First-principles data

- molysite (ferric chloride): rev-vdW-DF2 (remark: not the ground state) largest on-site spin moment 3.838 μB [observed: ordered moment = 4.3 μB (for Fe, at 4.2 K, by neutron diffraction)]
- Mo4SSe7 (P3m1), neutral Mo vacancy (site 1 of 4), 36-atom cell: DFT (LDA) largest on-site spin moment 0.000 μB